DFT results

| Crystal | Symmetry | Method | Remark | Cell volume per atom [Å³ per atom] | experimental value |
|---|---|---|---|---|---|
| beta-dimolybdenum nitride | - | MS2 | - | 11.8 | volume 11.76 Å³/atom (diffraction) |
| cerium nitride | Fm-3m | r2SCAN | - | 16.5 | volume 15.73 Å³/atom (diffraction) |
| rhombohedral chromium tribromide | - | B3LYP | it relaxed far from the starting structure | 47.6 | volume 25.74 Å³/atom (diffraction) |
| CASN | Cc | vdW-DF2 | - | 12.2 | - |
| tellurium tetrachloride | C2/c | vdW-DF3-opt2 | - | 28.8 | volume 29.59 Å³/atom (173 K, diffraction) |
| mullite-type Fe<sub>4</sub>Bi<sub>2</sub>O<sub>9</sub> | - | r²SCAN+D3 | D3 may have made this false | 13.4 | volume 13.43 Å³/atom (diffraction) |
| yellow-phase cesium lead iodide | - | r2SCAN | - | 46.7 | volume 44.51 Å³/atom (295 K, diffraction) |
| intermetallic HfAu | P4/nmm | r²SCANh | - | 19.2 | - |